Simulation summary

Within r2SCAN+rVV10, kagome FeGe (under uniaxial strain of -2.4% in the [1-100] direction) is found to have a near-Fermi-level density of states (DOS, window half-width ≈ 0.2 eV) of 0.540 states/eV per atom, a spin polarization around the Fermi energy of 0.29 %, a largest atomic spin magnetic moment of 2.336 μ_B, a strain energy per atom of 6.109 meV atom⁻¹ and a stress along the uniaxial loading direction (positive for tension) of -5.574 GPa. Measurements on unstrained FeGe (P6/mmm) find an ordered moment of 1.7 μB (for Fe, roughly).
Within DFT (PBEsol), A15 Nb3Sn is found to have a near-Fermi-level density of states (DOS, window half-width ≈ 0.2 eV) of 1.464 states/eV per atom.
Within hybrid DFT (HSE06), Mg3Ru2Ag (space group P4/mmm) is found to have a near-Fermi-level density of states (DOS, window half-width ≈ 0.2 eV) of 0.246 states/eV per atom, a spin polarization around the Fermi energy of -1.52 % and a largest atomic spin magnetic moment of 1.029 μ_B.
ordered Si0.5Ge0.375Sn0.125 (space group Cm) was studied in DFT (PBEsol), where its near-Fermi-level density of states (DOS, window half-width ≈ 0.2 eV) equals 0.042 states/eV per atom.
Hf2GeN (space group P63/mmc) (-1.2% isotropic strain within the (0001) plane) was studied in DFT (PBEsol), where its near-Fermi-level density of states (DOS, window half-width ≈ 0.2 eV) equals 0.337 states/eV per atom, its strain energy per atom equals 2.914 meV atom⁻¹ and its average in-plane stress (σ_xx + σ_yy)/2 (tensile > 0) equals -2.802 GPa.
NiCu2Al (space group P4/mmm) was studied in r2SCAN+rVV10, where its near-Fermi-level density of states (DOS, window half-width ≈ 0.2 eV) equals 0.443 states/eV per atom and its mean Fermi velocity ⟨v_F⟩ equals 5.802 10⁵ m/s.
Bi3Sb2Se (space group P-3m1) was studied in DFT (PBEsol), where its near-Fermi-level density of states (DOS, window half-width ≈ 0.2 eV) equals 0.567 states/eV per atom, its arithmetic mean of the Voigt and Reuss shear moduli equals 16.90 GPa, its E_VRH equals 46.30 GPa, its elastic stiffness constant C11 equals 88.69 GPa, its elastic stiffness constant C12 equals 47.32 GPa and its elastic stiffness constant C13 equals 52.67 GPa.
Within r2SCAN+rVV10, HfIrSi2 (space group Pmn21) is found to have a near-Fermi-level density of states (DOS, window half-width ≈ 0.2 eV) of 0.370 states/eV per atom.
TaMoW3 (space group I4mm) was studied in hybrid DFT (HSE06), where its near-Fermi-level density of states (DOS, window half-width ≈ 0.2 eV) equals 0.244 states/eV per atom.
Within DFT (r2SCAN), CeRuAsO (space group P4/nmm) is found to have a near-Fermi-level density of states (DOS, window half-width ≈ 0.2 eV) of 0.596 states/eV per atom, a spin polarization around the Fermi energy of 63.25 % and a largest atomic spin magnetic moment of 0.770 μ_B.
Within HSEsol, SrHg3Ga (space group I4mm) (uniaxially strained by +1.5% along [100], zero transverse strain) is found to have a near-Fermi-level density of states (DOS, window half-width ≈ 0.2 eV) of 0.368 states/eV per atom, a strain energy per atom of 1.565 meV atom⁻¹ and a stress along the uniaxial loading direction (positive for tension) of 1.249 GPa.
In2CuAu (space group Amm2) was studied in DFT (LDA), where its near-Fermi-level density of states (DOS, window half-width ≈ 0.2 eV) equals 0.330 states/eV per atom.
Ba2CaNbO6 (space group C2/m) (-1.5% uniaxial strain along [100]) was studied in LAK, where its near-Fermi-level density of states (DOS, window half-width ≈ 0.2 eV) equals 0.922 states/eV per atom.
Within DFT (PBEsol), Hf2V3Ni (space group R-3m) (using the Ta2V3Ni cell parameters) is found to have a near-Fermi-level density of states (DOS, window half-width ≈ 0.2 eV) of 0.927 states/eV per atom.
Zr6WPt (space group I4/mmm) was studied in r2SCAN+D3(BJ)+SOC, where its near-Fermi-level density of states (DOS, window half-width ≈ 0.2 eV) equals 0.999 states/eV per atom.
V3Ni (space group Pm-3n) was studied in DFT (LDA), where its near-Fermi-level density of states (DOS, window half-width ≈ 0.2 eV) equals 1.454 states/eV per atom.